First-principles data

Ca2PbBr6 (space group C2/m)
functional: DD-r2SCANH
theoretical lowest direct bandgap: 5.538 eV

lonsdaleite Ge, uniaxial strain ∥ [1-100]: +1%
functional: vdW-DF3-opt2
atomic volume: 23.3 A^3/atom
experiment: unstrained Ge (Fd-3m): volume = 22.63 Å³/atom (diffraction)

Ta10CoIr (space group C2/m)
functional: SCAN+rVV10
total magnetic moment per atom: 0.07 μ_B/atom

In2AlAsSb2 (space group P3m1, trigonal)
functional: r2SCAN
minimum optical phonon frequency ω_min at the Γ point (imaginary modes negative): 34.45 cm⁻¹
mean phonon thermal conductivity κph at a temperature of 300 K: 12.97 W/m-K
lattice thermal conductivity perpendicular to the c axis at 300 K: 14.24 W/m-K
lattice thermal conductivity in the c direction at 300 K: 10.43 W/m-K
mean phonon thermal conductivity κph at 300 K, excluding phonon-isotope scattering: 13.05 W/m-K

Ba2ZrPbO6 (space group I4/m, tetragonal)
functional: r2SCAN-L
electron band mass: 0.39 m_e

MoZrCrRu (space group P4mm, tetragonal)
functional: PBEsol
θD from the mean sound velocity: 389.5 K

CaGaAlS4 (space group Cmcm)
functional: B3LYP
theoretical energy gap: 3.16 eV

Heusler TaRu2Al
functional: WC
theoretical energy gap: 0.00 eV

Ag2SnSTe2 (space group Cmc21, orthorhombic)
functional: PET-OMat-S (machine-learned potential)
formation energy from the elements: -0.17 eV per atom

Na2In2Se3Te (space group C2, monoclinic)
functional: PBEsol
atomic volume: 31.6 A^3/atom

Li2In2Se3Te (space group C2, monoclinic)
functional: r2SCAN
minimum optical phonon frequency ω_min at the Γ point (imaginary modes negative): 58.58 cm⁻¹
direction-averaged optical dielectric constant: 5.670
direction-averaged n(0): 2.381

KTlS (space group P3m1, trigonal)
functional: DD-r2SCANH
theoretical lowest direct bandgap: 2.834 eV

Ta2W2CN3 (space group Pm, monoclinic)
functional: LDA
N(E) within ~0.2 eV of EF: 0.251 states/eV per atom

Ti6IrBi (space group Pm-3, cubic)
functional: HISS
vL (polycrystal): 5.372 km s⁻¹
aggregate shear-wave velocity VS: 2.745 km s⁻¹
θD from the mean sound velocity: 358.3 K

La2Mn3CoGe4 (space group C222)
functional: r2SCAN
atomic volume: 19.3 A^3/atom

CsNa2SbSe2S2 (space group Fmm2, orthorhombic)
functional: PET-OMat-S (machine-learned potential)
formation energy from the elements: -0.82 eV per atom

In4BAs2PSb2 (space group Cm, monoclinic)
functional: PET-MAD-S 1.6+D3(BJ) (machine-learned potential)
K0: 61 GPa

CoPtSe4 (space group P2/m, monoclinic), uniaxial strain ∥ [010]: -3%
functional: SG4
N(E) within ~0.2 eV of EF: 0.382 states/eV per atom

AlSb (space group P42/mnm, tetragonal)
functional: HISS
atomic volume: 30.5 A^3/atom
experiment: AlSb (F-43m): volume = 28.86 Å³/atom (diffraction)

Pb4Se2STe (space group Cm, monoclinic), uniaxial strain ∥ [001]: +2%
functional: PET-MAD-S 1.6 (machine-learned potential)
strain energy: 1.501 meV/atom
applied uniaxial stress (σ > 0 for tension): 0.781 GPa

Ba2SSe (space group R3m)
functional: PBEsol
remark: without LO-TO splitting
maximum zone-center phonon frequency (no LO-TO splitting): 203 cm⁻¹

CuInSiTe3Se (space group P1)
functional: PBEsol
mh* (harmonic average over directions): 0.202 m_e

Ti3N4 (space group R-3m, rhombohedral)
functional: HSE06
theoretical energy gap: 0.57 eV
experiment: Ti3N4 (phase not stated): optical gap = 0.93 eV

CdZn3W4O16 (space group P2, monoclinic), (100) in-plane biaxial strain of -1%
functional: HISS
theoretical lowest direct bandgap: 5.219 eV

WC-type MoN (space group P-6m2), +0.75% shear strain between [1-100] and [11-20]
functional: HSE06
minimum optical phonon frequency ω_min at the Γ point (imaginary modes negative): 515.4 cm⁻¹

Ta2Nb2Pt (space group Cm), +2.4% uniaxial strain along [010]
functional: r2SCAN
N(E) within ~0.2 eV of EF: 0.759 states/eV per atom
strain energy: 5.083 meV/atom
applied uniaxial stress (σ > 0 for tension): 3.817 GPa

CdHg5S4Te2 (space group P3m1, trigonal), uniaxial strain ∥ [11-20]: +2%
functional: Stillinger-Weber (force field)
atomic volume: 27.7 A^3/atom

Zn2HfTiO6 (space group R3, rhombohedral)
functional: HSE06
theoretical lowest direct bandgap: 5.020 eV

MnCrAlB2 (space group C2/m, monoclinic)
functional: r2SCAN
atomic volume: 9.1 A^3/atom

InAl2NP2 (space group Imm2, orthorhombic)
functional: PET-OMat-S (machine-learned potential)
atomic volume: 18.7 A^3/atom

Cd2AsCl (space group I-42d, tetragonal)
functional: PBEsol+D3
atomic volume: 27.0 A^3/atom

PtHgF6 (space group R-3, rhombohedral)
functional: LDA
minimum optical phonon frequency ω_min at the Γ point (imaginary modes negative): 100.9 cm⁻¹
direction-averaged optical dielectric constant: 3.911
direction-averaged n(0): 1.978
birefringence (ne − no): 0.092